Relaxed structures from a DFT study of Co on Zr's site in Pb2ZrTiO6 (R3m)

They can include metastable forms and reference structures, such as a clean host or a free molecule. Learned potentials proposed many of the starting structures, and made any amorphous part.

A periodic cell (CoO36Pb12Ti6Zr5, charge +2, net moment 3 μB), relaxed in HSE06 with forces of up to 0.14 eV/Å left:
60
Lattice="5.7339 -6.621 -4.7477 -2.867 8.2762 -4.7477 5.7339 6.621 4.7477" pbc="T T T"
O 4.47 2.489 -7.866
Ti 2.719 1.591 -6.152
O 4.29 0.878 -5.356
O 4.352 5.73 -5.351
O 7.108 5.688 -5.352
O 2.872 3.322 -5.314
O 1.479 5.926 -5.31
O 5.689 -1.712 -5.237
Pb 3.037 -1.628 -4.778
Pb 5.685 3.351 -4.765
Zr 5.834 0.009 -3.86
Zr 2.799 4.973 -3.885
Zr 8.598 5.053 -3.911
O 1.322 9.167 -3.086
O 7.275 -0.991 -2.861
O 4.225 -0.75 -2.889
O 5.723 1.782 -2.857
O 1.313 4.075 -2.853
O 4.376 4.212 -2.864
O 2.854 6.788 -2.89
O 8.616 6.786 -2.864
O 7.338 9.132 -2.855
O 7.078 4.168 -2.827
O 4.122 9.145 -2.825
Pb 2.956 1.552 -2.464
Pb 5.688 6.322 -2.473
Pb -0.062 6.984 -2.502
Pb 2.528 11.287 -2.482
Pb 5.87 -3.366 -2.421
Pb 8.761 1.911 -2.449
Ti 2.829 -1.811 -1.565
Ti 5.784 3.245 -1.458
Ti 8.582 -1.504 -1.415
Ti 0.056 3.357 -1.447
Ti 2.978 8.178 -1.412
O 4.29 2.48 -0.568
O 1.418 7.468 -0.61
O 2.819 9.908 -0.569
O 2.956 0.225 -0.506
O 1.435 2.433 -0.548
O 7.175 2.513 -0.517
O 10.034 2.465 -0.532
O 5.68 4.959 -0.544
O 4.266 7.412 -0.477
O 7.173 7.434 -0.462
O 4.392 12.44 -0.47
O 8.606 -0.024 -0.45
Pb 2.937 4.828 -0.078
Pb 5.521 0.006 -0.027
Pb 0.094 0.216 -0.013
Pb 5.689 9.872 0.077
Co 2.868 1.635 0.645
Zr 8.578 1.624 0.944
Zr 5.739 6.5 0.981
O 2.89 3.067 1.562
O 8.671 3.429 1.925
O 4.191 5.563 1.892
O 5.638 8.303 1.895
O 4.284 10.629 1.9
O 7.299 5.793 1.984

A periodic cell (CoO36Pb12Ti6Zr5, charge +1, net moment 2 μB), relaxed in HSE06 with forces of up to 0.14 eV/Å left:
60
Lattice="5.7339 -6.621 -4.7477 -2.867 8.2762 -4.7477 5.7339 6.621 4.7477" pbc="T T T"
O 4.465 2.489 -7.847
O 1.608 2.513 -7.592
Ti 2.724 1.586 -6.148
O 4.348 5.738 -5.351
O 4.296 0.876 -5.35
O 2.881 3.317 -5.314
O 7.106 5.711 -5.335
O 1.461 5.91 -5.301
O 5.698 -1.706 -5.238
Pb 3.01 -1.638 -4.76
Pb 5.699 3.342 -4.774
Zr 5.821 0.008 -3.867
Zr 2.807 4.98 -3.884
Zr 8.592 5.052 -3.91
O 1.315 9.137 -3.096
O 7.272 -0.989 -2.866
O 4.218 -0.756 -2.884
O 5.732 1.782 -2.862
O 1.314 4.082 -2.858
O 4.388 4.212 -2.867
O 2.87 6.774 -2.874
O 8.612 6.782 -2.856
O 7.087 4.162 -2.83
O 4.143 9.137 -2.816
Pb 5.681 6.323 -2.477
Pb -0.037 6.987 -2.515
Pb 2.603 11.328 -2.497
Pb 5.88 -3.403 -2.44
Pb 2.924 1.546 -2.447
Pb 8.74 1.923 -2.443
Ti 2.843 -1.788 -1.547
Ti 5.764 3.239 -1.461
Ti 8.59 -1.502 -1.406
Ti 0.048 3.358 -1.446
Ti 2.986 8.186 -1.412
O 1.425 2.461 -0.551
O 4.294 2.475 -0.58
O 1.419 7.474 -0.609
O 2.823 9.908 -0.567
O 2.896 0.203 -0.518
O 7.163 2.508 -0.511
O 10.023 2.485 -0.529
O 5.68 4.96 -0.55
O 4.27 7.418 -0.471
O 7.173 7.432 -0.461
O 4.379 12.456 -0.477
O 8.604 -0.014 -0.449
Pb 5.575 0.013 -0.06
Pb 2.901 4.826 -0.07
Pb 0.121 0.168 -0.039
Pb 5.692 9.885 0.076
Co 2.871 1.628 0.659
Zr 8.596 1.624 0.954
Zr 5.722 6.51 0.974
O 2.887 3.062 1.563
O 8.655 3.43 1.928
O 4.187 5.572 1.9
O 5.649 8.309 1.895
O 4.282 10.628 1.89
O 7.279 5.776 1.963

A periodic cell (CoO36Pb12Ti6Zr5, net moment 1 μB), relaxed in HSE06 with forces of up to 0.10 eV/Å left:
60
Lattice="5.7339 -6.621 -4.7477 -2.867 8.2762 -4.7477 5.7339 6.621 4.7477" pbc="T T T"
O 4.445 2.532 -7.845
Ti 2.739 1.592 -6.156
O 4.298 0.878 -5.349
O 2.888 3.306 -5.312
O 4.348 5.748 -5.333
O 7.109 5.736 -5.318
O 1.439 5.898 -5.266
O 5.71 -1.718 -5.234
Pb 5.719 3.349 -4.782
Pb 2.97 -1.663 -4.711
Zr 5.809 0.005 -3.879
Zr 2.818 4.979 -3.889
Zr 8.606 5.046 -3.914
O 1.317 9.15 -3.085
O 7.261 -0.961 -2.858
O 4.213 -0.745 -2.885
O 5.727 1.784 -2.857
O 1.319 4.084 -2.858
O 4.397 4.203 -2.859
O 2.868 6.769 -2.875
O 8.613 6.777 -2.862
O 7.084 4.15 -2.834
O 4.158 9.125 -2.813
O 7.321 9.115 -2.835
Pb 6.052 -3.461 -2.511
Pb 2.9 1.494 -2.452
Pb 5.68 6.345 -2.468
Pb -0.013 7.052 -2.528
Pb 2.487 11.328 -2.54
Pb 8.718 1.907 -2.419
Ti 2.861 -1.742 -1.487
Ti 5.745 3.246 -1.471
Ti 0.047 3.356 -1.453
Ti 8.591 -1.509 -1.407
Ti 2.981 8.212 -1.426
O 2.889 0.117 -0.562
O 5.688 4.954 -0.55
O 1.42 7.495 -0.605
O 2.814 9.911 -0.567
O 8.599 -0.012 -0.458
O 1.444 2.461 -0.538
O 4.279 2.469 -0.543
O 7.155 2.514 -0.531
O 10.027 2.487 -0.538
O 4.28 7.449 -0.487
O 7.175 7.434 -0.478
O 4.38 12.452 -0.462
Pb 5.564 0.021 -0.049
Pb 0.133 0.141 -0.028
Pb 2.881 4.77 -0.029
Pb 5.7 9.9 0.07
Co 2.866 1.637 0.638
Zr 8.6 1.65 0.976
Zr 5.713 6.524 0.967
O 2.873 3.137 1.646
O 8.649 3.448 1.927
O 4.19 5.613 1.915
O 7.269 5.783 1.94
O 5.679 8.321 1.898
O 4.295 10.625 1.896

A periodic cell (CoO36Pb12Ti6Zr5, charge -1), relaxed in HSE06:
60
Lattice="5.7339 -6.621 -4.7477 -2.867 8.2762 -4.7477 5.7339 6.621 4.7477" pbc="T T T"
O 4.374 2.515 -7.786
Ti 2.773 1.605 -6.177
O 4.294 0.86 -5.347
O 2.891 3.295 -5.303
O 4.346 5.735 -5.323
O 7.105 5.721 -5.317
O 1.428 5.873 -5.25
O 5.714 -1.737 -5.218
Pb 5.737 3.365 -4.769
Pb 2.954 -1.663 -4.704
Zr 5.801 0.003 -3.893
Zr 2.825 4.977 -3.888
Zr 8.622 5.045 -3.93
O 1.349 9.134 -3.047
O 7.257 -0.939 -2.855
O 4.207 -0.745 -2.888
O 5.719 1.775 -2.863
O 1.325 4.075 -2.861
O 7.096 4.131 -2.86
O 4.408 4.192 -2.858
O 2.879 6.758 -2.879
O 8.586 6.758 -2.869
O 4.165 9.116 -2.831
O 7.298 9.109 -2.841
Pb -0.008 7.126 -2.574
Pb 2.432 11.311 -2.569
Pb 6.126 -3.517 -2.536
Pb 5.718 6.378 -2.457
Pb 2.881 1.455 -2.436
Pb 8.686 1.924 -2.428
Ti 2.877 -1.726 -1.468
Ti 5.714 3.243 -1.476
Ti 0.053 3.35 -1.456
Ti 8.585 -1.528 -1.42
Ti 2.965 8.218 -1.441
O 2.876 0.048 -0.562
O 7.157 2.503 -0.553
O 10.026 2.47 -0.559
O 5.708 4.956 -0.562
O 1.419 7.495 -0.603
O 2.813 9.906 -0.573
O 8.589 -0.037 -0.462
O 1.427 2.458 -0.533
O 4.294 2.476 -0.532
O 7.183 7.441 -0.506
O 4.288 7.461 -0.507
O 4.38 12.439 -0.468
Pb 5.571 0.04 -0.017
Pb 0.148 0.147 -0.012
Pb 2.864 4.751 0.006
Pb 5.718 9.91 0.06
Co 2.861 1.645 0.636
Zr 5.709 6.535 0.95
Zr 8.601 1.661 0.959
O 2.859 3.197 1.706
O 8.643 3.45 1.899
O 4.199 5.637 1.914
O 7.275 5.799 1.916
O 5.704 8.325 1.881
O 4.296 10.61 1.879

A periodic cell (CoO36Pb12Ti6Zr5, charge -2, net moment 3 μB), relaxed in HSE06 with forces of up to 0.11 eV/Å left:
60
Lattice="5.7339 -6.621 -4.7477 -2.867 8.2762 -4.7477 5.7339 6.621 4.7477" pbc="T T T"
O 4.153 2.392 -7.591
Ti 2.909 1.682 -6.233
O 4.27 0.83 -5.305
O 2.817 3.298 -5.29
O 4.311 5.739 -5.313
O 7.122 5.737 -5.321
O 1.437 5.821 -5.29
O 5.696 -1.725 -5.244
Pb 2.939 -1.617 -4.718
Pb 0.084 3.25 -4.739
Pb 5.78 3.376 -4.731
Zr 5.787 0.004 -3.886
Zr 2.869 4.982 -3.855
Zr 8.659 5.014 -3.932
O 7.222 -0.943 -2.854
O 4.218 -0.796 -2.887
O 5.716 1.747 -2.878
O 1.319 4.086 -2.869
O 4.382 4.102 -2.872
O 7.103 4.073 -2.918
O 2.802 6.731 -2.875
O 1.46 9.044 -2.89
O 7.182 9.025 -2.871
O 4.182 9.075 -2.865
O 8.487 6.68 -2.846
Pb 6.025 -3.351 -2.468
Pb 8.699 1.863 -2.454
Pb 5.944 6.667 -2.456
Pb 0.092 7.031 -2.534
Pb 2.447 11.336 -2.539
Pb 2.935 1.519 -2.347
Ti 2.872 -1.731 -1.478
Ti 8.602 -1.588 -1.467
Ti 5.746 3.322 -1.498
Ti 0.037 3.359 -1.487
Ti 2.932 8.244 -1.482
O 2.895 -0.034 -0.569
O 10.036 2.421 -0.58
O 1.362 2.457 -0.559
O 4.369 2.512 -0.557
O 7.192 2.504 -0.593
O 5.751 4.968 -0.582
O 1.412 7.458 -0.585
O 7.14 7.463 -0.567
O 2.805 9.91 -0.584
O 8.595 -0.051 -0.522
O 4.277 7.474 -0.545
O 4.369 12.419 -0.488
Pb 5.548 0.067 -0.012
Pb 0.083 0.187 -0.013
Pb 2.889 4.77 0.029
Co 2.812 1.637 0.797
Zr 8.571 1.679 0.89
Zr 5.743 6.568 0.893
O 2.846 3.365 1.858
O 8.637 3.433 1.864
O 4.209 5.694 1.878
O 7.273 5.785 1.887
O 5.713 8.335 1.85
O 4.292 10.599 1.883

A periodic cell (CoO36Pb12Ti6Zr5, charge -3, net moment 2 μB), relaxed in HSE06 with forces of up to 0.15 eV/Å left:
60
Lattice="5.7339 -6.621 -4.7477 -2.867 8.2762 -4.7477 5.7339 6.621 4.7477" pbc="T T T"
O 4.201 2.433 -7.58
Pb 3.302 4.748 -7.268
Ti 2.813 1.637 -6.218
O 4.327 0.865 -5.323
O 2.921 3.305 -5.285
O 7.155 5.746 -5.318
O 1.44 5.818 -5.268
O 4.341 5.766 -5.288
O 5.679 -1.704 -5.239
Pb 2.891 -1.637 -4.713
Pb 5.675 3.354 -4.719
Zr 5.752 -0.014 -3.893
Zr 2.775 4.946 -3.899
Zr 8.599 5.062 -3.916
O 4.182 -0.774 -2.885
O 5.702 1.757 -2.886
O 7.145 4.035 -2.918
O 1.318 4.083 -2.85
O 4.415 4.16 -2.891
O 2.984 6.689 -2.876
O 4.257 9.051 -2.887
O 7.228 -0.902 -2.847
O 8.655 6.719 -2.839
O 1.586 8.992 -2.799
O 7.267 9.078 -2.842
Pb -0.096 7.15 -2.575
Pb 8.631 1.891 -2.459
Pb 5.506 6.582 -2.467
Pb 2.891 1.5 -2.288
Ti 2.87 -1.756 -1.488
Ti 8.576 -1.59 -1.466
Ti 5.746 3.31 -1.501
Ti 0.003 3.385 -1.504
Ti 2.832 8.276 -1.472
O 2.828 -0.11 -0.586
O 1.303 2.482 -0.57
O 4.411 2.531 -0.562
O 7.199 2.496 -0.59
O 10.007 2.455 -0.603
O 5.744 4.987 -0.601
O 4.354 7.466 -0.591
O 2.909 9.894 -0.555
O 8.594 -0.032 -0.524
O 1.465 7.44 -0.536
O 7.217 7.454 -0.513
O 4.374 12.349 -0.51
Pb 5.639 0.054 0.039
Pb 0.203 0.23 -0.014
Pb 5.601 9.881 -0.012
Pb 2.848 4.754 0.059
Co 2.92 1.652 0.695
Zr 8.629 1.661 0.885
Zr 5.719 6.583 0.884
O 8.645 3.43 1.84
O 5.704 8.337 1.847
O 4.3 10.607 1.842
O 2.855 3.417 1.929
O 4.22 5.682 1.869
O 7.241 5.748 1.875
Pb 5.286 3.11 2.209

A periodic cell (CoO36Pb12Ti6Zr5, charge -1, net moment 2 μB), relaxed in HSE06 with forces of up to 0.13 eV/Å left:
60
Lattice="5.7339 -6.621 -4.7477 -2.867 8.2762 -4.7477 5.7339 6.621 4.7477" pbc="T T T"
O 4.226 2.423 -7.656
Ti 2.808 1.628 -6.206
O 4.287 0.839 -5.322
O 2.867 3.31 -5.302
O 4.346 5.742 -5.345
O 7.114 5.731 -5.343
O 1.426 5.883 -5.255
O 5.711 -1.709 -5.242
Pb 5.729 3.37 -4.761
Pb 2.957 -1.607 -4.713
Zr 5.811 -0.004 -3.87
Zr 2.827 4.97 -3.883
Zr 8.612 5.037 -3.933
O 1.42 9.082 -2.977
O 7.271 -0.977 -2.871
O 4.216 -0.738 -2.866
O 5.748 1.766 -2.88
O 1.329 4.072 -2.858
O 7.111 4.105 -2.895
O 4.411 4.184 -2.887
O 2.897 6.741 -2.886
O 8.549 6.723 -2.859
O 4.182 9.106 -2.847
O 7.24 9.094 -2.837
Pb 2.459 11.315 -2.561
Pb 6.083 -3.499 -2.509
Pb -0.033 7.034 -2.513
Pb 2.907 1.51 -2.399
Pb 8.71 1.928 -2.447
Pb 5.709 6.471 -2.437
Ti 2.869 -1.743 -1.48
Ti 5.762 3.27 -1.499
Ti 0.043 3.36 -1.459
Ti 2.931 8.228 -1.468
Ti 8.591 -1.511 -1.427
O 4.356 2.514 -0.596
O 7.192 2.527 -0.561
O 10.024 2.486 -0.556
O 5.732 4.988 -0.582
O 1.421 7.468 -0.6
O 2.83 9.909 -0.59
O 8.601 -0.019 -0.48
O 2.881 0.094 -0.506
O 1.397 2.459 -0.542
O 4.284 7.456 -0.54
O 7.172 7.463 -0.52
O 4.377 12.469 -0.47
Pb 5.574 0.026 -0.016
Pb 0.104 0.138 0.017
Pb 2.893 4.748 -0.017
Pb 5.724 9.879 0.044
Co 2.84 1.586 0.713
Zr 8.588 1.686 0.943
Zr 5.722 6.54 0.93
O 2.867 3.127 1.697
O 8.638 3.463 1.919
O 4.197 5.612 1.882
O 7.281 5.821 1.921
O 5.672 8.324 1.867
O 4.295 10.62 1.872

A periodic cell (CoO36Pb12Ti6Zr5, charge -1, net moment 4 μB), relaxed in HSE06 with forces of up to 0.24 eV/Å left:
60
Lattice="5.7339 -6.621 -4.7477 -2.867 8.2762 -4.7477 5.7339 6.621 4.7477" pbc="T T T"
O 4.254 2.417 -7.654
Ti 2.823 1.632 -6.216
O 4.336 5.73 -5.352
O 7.119 5.714 -5.353
O 4.287 0.833 -5.323
O 2.87 3.311 -5.316
O 1.433 5.89 -5.261
O 5.697 -1.703 -5.245
Pb 2.953 -1.599 -4.722
Pb 5.732 3.367 -4.746
Zr 5.798 -0.001 -3.869
Zr 2.833 4.963 -3.883
Zr 8.611 5.038 -3.932
O 7.259 -0.968 -2.868
O 4.212 -0.754 -2.869
O 5.732 1.767 -2.87
O 1.32 4.08 -2.873
O 7.11 4.101 -2.889
O 4.408 4.167 -2.883
O 2.91 6.726 -2.883
O 8.548 6.729 -2.865
O 1.465 9.041 -2.915
O 4.196 9.106 -2.852
O 7.264 9.104 -2.859
Pb 6.023 -3.462 -2.492
Pb 8.707 1.922 -2.461
Pb -0.006 7.002 -2.5
Pb 2.516 11.327 -2.537
Pb 2.895 1.508 -2.378
Pb 5.717 6.486 -2.441
Ti 2.867 -1.737 -1.487
Ti 8.591 -1.543 -1.451
Ti 5.749 3.267 -1.485
Ti 0.033 3.362 -1.468
Ti 2.915 8.235 -1.477
O 1.358 2.467 -0.561
O 4.354 2.507 -0.557
O 7.179 2.517 -0.555
O 10.007 2.481 -0.572
O 5.73 4.984 -0.585
O 1.433 7.449 -0.584
O 4.282 7.456 -0.551
O 2.845 9.911 -0.583
O 8.606 -0.045 -0.49
O 2.884 0.091 -0.512
O 7.178 7.463 -0.534
O 4.371 12.471 -0.48
Pb 5.588 0.019 -0.003
Pb 0.1 0.146 0.001
Pb 2.882 4.778 -0.019
Pb 5.724 9.871 0.035
Co 2.843 1.599 0.777
Zr 8.595 1.677 0.923
Zr 5.72 6.552 0.918
O 2.859 3.199 1.719
O 8.636 3.458 1.914
O 4.202 5.629 1.874
O 7.277 5.821 1.919
O 5.664 8.333 1.853
O 4.293 10.625 1.865

A periodic cell (CoO36Pb12Ti6Zr5, charge -1, net moment 4 μB), relaxed in HSE06:
60
Lattice="5.7339 -6.621 -4.7477 -2.867 8.2762 -4.7477 5.7339 6.621 4.7477" pbc="T T T"
O 4.273 2.391 -7.643
Ti 2.822 1.636 -6.214
O 7.125 5.704 -5.364
O 4.278 0.824 -5.319
O 2.869 3.308 -5.316
O 4.35 5.715 -5.347
O 1.452 5.859 -5.295
O 5.668 -1.713 -5.239
Pb 5.713 3.401 -4.76
Pb 2.964 -1.607 -4.739
Zr 5.791 0.011 -3.867
Zr 2.823 4.958 -3.869
Zr 8.602 5.05 -3.917
O 7.253 -0.975 -2.867
O 4.212 -0.773 -2.863
O 5.731 1.757 -2.864
O 1.313 4.082 -2.86
O 7.108 4.088 -2.901
O 4.399 4.155 -2.881
O 2.914 6.726 -2.892
O 8.572 6.728 -2.854
O 1.479 9.029 -2.894
O 4.207 9.111 -2.853
O 7.278 9.113 -2.864
Pb 5.942 -3.414 -2.459
Pb 8.692 1.924 -2.471
Pb -0.041 7.002 -2.512
Pb 2.578 11.361 -2.521
Pb 5.666 6.539 -2.423
Pb 2.916 1.529 -2.344
Ti 2.869 -1.734 -1.497
Ti 5.752 3.278 -1.489
Ti 0.029 3.362 -1.471
Ti 2.888 8.243 -1.479
Ti 8.591 -1.552 -1.45
O 1.352 2.446 -0.56
O 4.363 2.493 -0.56
O 7.187 2.521 -0.568
O 10.012 2.471 -0.584
O 5.728 4.978 -0.589
O 1.439 7.442 -0.58
O 4.294 7.448 -0.569
O 2.862 9.904 -0.583
O 8.602 -0.055 -0.493
O 2.901 0.065 -0.504
O 7.169 7.459 -0.544
O 4.369 12.439 -0.504
Pb 5.571 0.035 -0.009
Pb 0.135 0.177 -0.009
Pb 2.894 4.801 0
Pb 5.696 9.874 0.021
Co 2.859 1.623 0.826
Zr 8.599 1.671 0.907
Zr 5.734 6.557 0.916
O 2.878 3.204 1.726
O 5.658 8.337 1.847
O 8.644 3.455 1.895
O 4.204 5.629 1.864
O 7.271 5.803 1.926
O 4.288 10.629 1.863

A periodic cell (CoO36Pb12Ti6Zr5, charge +1, net moment 4 μB), relaxed in HSE06 with forces of up to 0.14 eV/Å left:
60
Lattice="5.7339 -6.621 -4.7477 -2.867 8.2762 -4.7477 5.7339 6.621 4.7477" pbc="T T T"
O 1.694 2.542 -7.633
Ti 2.701 1.59 -6.163
O 7.127 5.704 -5.359
O 5.574 -1.608 -5.318
O 4.277 0.897 -5.34
O 2.955 3.321 -5.342
O 4.374 5.743 -5.344
O 1.475 5.892 -5.328
Pb 3.089 -1.674 -4.832
Pb 5.565 3.338 -4.795
Zr 2.75 4.925 -3.908
Zr 8.514 5.084 -3.901
Zr 5.82 -0.001 -3.847
O -1.12 9.116 -3.087
O 4.195 -0.781 -2.884
O 1.248 4.109 -2.876
O 4.339 4.165 -2.869
O 2.929 6.709 -2.893
O 1.661 9.158 -2.946
O 7.242 -1.002 -2.843
O 5.633 1.748 -2.811
O 7.084 4.084 -2.784
O 8.673 6.785 -2.832
O 4.337 9.035 -2.78
Pb 5.966 -3.353 -2.473
Pb 8.737 1.905 -2.504
Pb 5.431 6.485 -2.471
Pb 2.706 11.393 -2.488
Pb 3.013 1.55 -2.39
Pb -0.127 6.726 -2.429
Ti 2.848 -1.806 -1.574
Ti 5.829 3.292 -1.488
Ti 0.008 3.352 -1.527
Ti 8.616 -1.513 -1.435
Ti 2.869 8.235 -1.449
O 1.229 2.469 -0.608
O 9.895 2.596 -0.573
O 1.399 7.487 -0.58
O 8.659 -0.013 -0.488
O 4.184 2.51 -0.481
O 7.078 2.484 -0.467
O 5.624 4.948 -0.534
O 4.238 7.397 -0.537
O 7.129 7.479 -0.472
O 2.925 9.906 -0.543
O 4.373 12.458 -0.474
O 3.043 0.209 -0.435
Pb 0.232 0.207 -0.084
Pb 3.002 4.734 -0.083
Pb 5.65 -0.047 -0.046
Pb 5.516 9.887 -0.035
Co 3.068 1.563 0.815
Zr 8.649 1.618 0.919
Zr 5.736 6.537 0.947
O 2.901 3.067 1.663
O 4.236 10.682 1.837
O 8.599 3.432 1.928
O 4.192 5.57 1.872
O 5.496 8.334 1.876
O 7.23 5.861 2.064

A periodic cell (CoO36Pb12Ti6Zr5, charge +3, net moment 2 μB), relaxed in HSE06:
60
Lattice="5.7339 -6.621 -4.7477 -2.867 8.2762 -4.7477 5.7339 6.621 4.7477" pbc="T T T"
O 1.659 2.61 -7.607
Ti 2.738 1.612 -6.123
O 5.83 -1.726 -5.271
O 4.278 0.843 -5.349
O 2.93 3.323 -5.312
O 7.002 5.661 -5.28
O 1.449 5.836 -5.296
O 4.271 5.922 -5.279
Pb 5.73 -6.252 -4.672
Pb 3.08 -1.644 -4.721
Pb 5.608 3.285 -4.699
Zr 5.904 0.033 -3.872
Zr 2.777 4.97 -3.865
Zr 8.61 5.082 -3.887
O -1.187 8.993 -3.227
O 1.415 9.327 -3.11
O 4.389 -0.865 -2.915
O 7.472 -0.825 -2.873
O 1.329 3.968 -2.865
O 4.393 4.239 -2.866
O 8.545 6.83 -2.88
O 1.678 -0.75 -2.827
O 5.696 1.773 -2.824
O 7.122 4.118 -2.838
O 2.749 6.759 -2.829
O 4.226 9.004 -2.789
Pb 2.92 1.495 -2.494
Pb 5.716 6.331 -2.521
Pb -0.033 6.907 -2.496
Pb 5.689 -3.284 -2.428
Pb 8.733 1.932 -2.432
Pb 1.955 11.267 -2.329
Ti 2.799 -1.729 -1.48
Ti 0.051 3.358 -1.481
Ti 2.989 8.126 -1.487
Ti 8.483 -1.476 -1.369
Ti 5.779 3.269 -1.436
O 2.837 10.083 -0.764
O 3.126 0.136 -0.592
O 1.419 2.27 -0.581
O 5.764 4.983 -0.606
O 1.375 7.61 -0.623
O 8.782 0.03 -0.481
O 7.149 2.487 -0.483
O 10.069 2.504 -0.518
O 4.257 2.589 -0.507
O 7.141 7.499 -0.454
O 4.196 7.385 -0.42
O 4.344 12.597 -0.432
Pb 5.527 0.009 -0.142
Pb 2.947 4.719 -0.112
Pb 5.683 9.813 0.043
Co 2.862 1.61 0.579
Zr 5.795 6.465 0.938
Zr 8.492 1.679 0.982
O 2.773 3.088 1.625
O 4.495 5.089 1.883
O 5.565 8.215 1.905
O 4.312 10.646 1.877
O 8.635 3.447 1.96

A periodic cell (CoO36Pb12Ti6Zr5, net moment 3 μB), relaxed in HSE06 with forces of up to 0.18 eV/Å left:
60
Lattice="5.7339 -6.621 -4.7477 -2.867 8.2762 -4.7477 5.7339 6.621 4.7477" pbc="T T T"
O 4.224 2.367 -7.701
Ti 2.833 1.659 -6.192
O 5.736 -1.714 -5.269
O 4.274 0.817 -5.336
O 2.834 3.315 -5.313
O 7.106 5.721 -5.347
O 4.328 5.761 -5.334
O 1.479 5.887 -5.314
Pb 5.781 3.387 -4.797
Pb 2.962 -1.58 -4.742
Pb 0.103 3.219 -4.692
Zr 8.663 4.991 -3.956
Zr 5.825 0.035 -3.868
Zr 2.887 5.009 -3.844
O 1.248 9.169 -3.051
O 7.27 -0.985 -2.868
O 4.265 -0.79 -2.863
O 5.802 1.772 -2.876
O 7.118 4.124 -2.92
O 4.427 4.187 -2.88
O 8.471 6.694 -2.866
O 2.762 6.79 -2.876
O 7.227 9.085 -2.864
O 1.364 4.072 -2.849
O 4.115 9.117 -2.829
Pb 5.949 6.492 -2.466
Pb 0.057 6.858 -2.472
Pb 5.758 -3.257 -2.414
Pb 2.91 1.59 -2.356
Pb 8.691 1.904 -2.437
Ti 2.824 -1.727 -1.511
Ti 5.79 3.316 -1.512
Ti 8.573 -1.532 -1.428
Ti 0.022 3.33 -1.45
Ti 3.002 8.202 -1.431
O 7.252 2.541 -0.575
O 4.411 2.565 -0.624
O 5.834 5.008 -0.586
O 1.412 7.478 -0.617
O 2.795 9.9 -0.585
O 8.635 -0.024 -0.487
O 2.93 0.11 -0.515
O 1.469 2.44 -0.499
O 10.083 2.45 -0.537
O 4.291 7.46 -0.478
O 7.176 7.483 -0.521
O 4.398 12.476 -0.458
Pb 5.434 0.044 -0.088
Pb 11.399 0.096 -0.015
Pb 2.862 4.693 -0.036
Co 2.651 1.526 0.817
Zr 8.517 1.675 0.945
Zr 5.729 6.523 0.942
O 2.883 3.108 1.685
O 8.665 3.445 1.932
O 4.219 5.571 1.88
O 7.309 5.788 1.93
O 5.736 8.314 1.896
O 4.323 10.616 1.913
Pb 5.297 3.051 2.145

A periodic cell (CoO36Pb12Ti6Zr5, net moment 5 μB), relaxed in HSE06 with forces of up to 0.11 eV/Å left:
60
Lattice="5.7339 -6.621 -4.7477 -2.867 8.2762 -4.7477 5.7339 6.621 4.7477" pbc="T T T"
O 4.286 2.42 -7.684
Ti 2.83 1.646 -6.179
O 7.113 5.73 -5.357
O 5.755 -1.676 -5.324
O 4.275 0.824 -5.332
O 2.843 3.305 -5.317
O 1.457 5.841 -5.326
O 4.317 5.785 -5.321
Pb 5.779 3.361 -4.782
Pb 2.933 -1.629 -4.722
Pb 0.065 3.265 -4.719
Zr 5.805 0.03 -3.864
Zr 2.895 4.987 -3.866
Zr 8.643 5.005 -3.94
O 1.352 9.129 -2.99
O 7.274 -0.962 -2.878
O 4.293 -0.868 -2.882
O 5.793 1.767 -2.866
O 1.34 4.095 -2.881
O 7.099 4.134 -2.914
O 4.408 4.153 -2.86
O 8.5 6.732 -2.886
O 2.766 6.758 -2.876
O 7.267 9.104 -2.885
O 4.145 9.095 -2.838
Pb 5.909 6.494 -2.455
Pb 5.662 -3.23 -2.424
Pb 8.681 1.886 -2.438
Pb 0.083 6.695 -2.421
Pb 2.875 1.616 -2.311
Ti 2.813 -1.67 -1.478
Ti 0.038 3.314 -1.465
Ti 5.762 3.302 -1.494
Ti 2.967 8.212 -1.46
Ti 8.566 -1.558 -1.447
O 2.944 0.041 -0.556
O 1.451 2.465 -0.554
O 4.397 2.531 -0.579
O 7.234 2.527 -0.579
O 10.077 2.466 -0.554
O 5.799 4.996 -0.584
O 1.413 7.467 -0.61
O 2.79 9.91 -0.594
O 8.653 -0.027 -0.513
O 4.276 7.459 -0.506
O 7.162 7.477 -0.545
O 4.361 12.452 -0.502
Pb 5.468 0.039 -0.071
Pb 11.402 0.108 -0.018
Pb 2.866 4.744 -0.016
Zr 8.53 1.666 0.928
Zr 5.724 6.55 0.924
Co 2.739 1.562 0.965
O 2.883 3.196 1.743
O 8.651 3.427 1.9
O 4.234 5.614 1.878
O 7.306 5.786 1.906
O 5.732 8.335 1.881
O 4.318 10.634 1.88
Pb 5.39 3.105 2.202
